Simulation summary

Cd₂Cs₂F₄BrCl (I4mm, #107); r²SCAN+D4; static k value: 5.3
Ba₄N₂HI (R3̄m, #166); r2SCAN meta-GGA; static k value: 56.1
Ba2LaNbO6 (C2/m); r2SCAN meta-GGA; static k value: 47.5 [expt.: static permittivity = 45 (Hakki-Coleman resonator)]
MgCa₃BaTe₅ (Cm, #8); DFT (PBEsol); static k value: 16.0
Ga₃BP₃As (Amm2, #38); r2SCAN meta-GGA (remark: doubtful); static k value: 11.6
K4Na3AgO4 (I-42m); r2SCAN meta-GGA; static k value: 14.3
BiAlCd₂O₆ (R3, #146), on the lattice of Mg2AlBiO6; r2SCAN meta-GGA; static k value: 17.9
K3Na6As2P (Immm); r2SCAN meta-GGA; static k value: 15.2
HfAg₃NaSe₄ (P4̄3m, #215); r2SCAN meta-GGA; static k value: 6.9
TiSi₄C₅ (I4̄, #82), +1.2% biaxial strain in the (001) plane; r2SCAN meta-GGA; static k value: 13.2
Mg₂NaRbAs₂ (P4mm, #99); r2SCAN meta-GGA; static k value: 12.8
Na3BrI2 (I4/mmm); r2SCAN meta-GGA; static k value: 8.1
SnMgPAs (I2₁2₁2₁, #24); DFT (PBEsol) (remark: doubtful); static k value: 13.2
AlHg₂LiSe₄ (I4̄, #82); r²SCAN+D3(BJ); static k value: 13.8
BAl₂PAs₂ (I4̄m2, #119); DFT (PBEsol) (remark: doubtful); static k value: 11.9
ZnTe (P4₂/mnm, #136); DFT (PBEsol); static k value: 10.6 [expt.: ZnTe (zincblende, F-43m): static permittivity = 10.4]
rocksalt AgCl; DFT (PBEsol); static k value: 12.4 [expt.: static permittivity = 11.2 (293 K, at 10 kHz)]
Sr₃STe₂ (P3̄m1, #164); DFT (PBEsol); static k value: 12.0
Zn2SnSiO6 (R3), +1.2% biaxial strain in the (11-20) plane; r2SCAN meta-GGA; static k value: 17.9
CdZnK₂STe₂ (Cm, #8); DFT (PBEsol); static k value: 12.1
CaInAlCl2F4 (C2); r2SCAN meta-GGA; static k value: 13.3
Ti₂CaSrO₆ (Pmc2₁, #26); DFT (PBEsol); static k value: 210.7 [expt.: Sr0.5Ca0.5TiO3 (alloy): static permittivity = 236 (ceramic, at 1.2 GHz)]
wurtzite MgTe, +1.5% shear strain between [11-20] and [1-100]; DFT (PBEsol); static k value: 8.0 [expt.: unstrained MgTe (β, wurtzite, P63mc): static permittivity = 6.1]
AcRbSe₂ (P6₃/mmc, #194); r²SCAN+D4; static k value: 10.5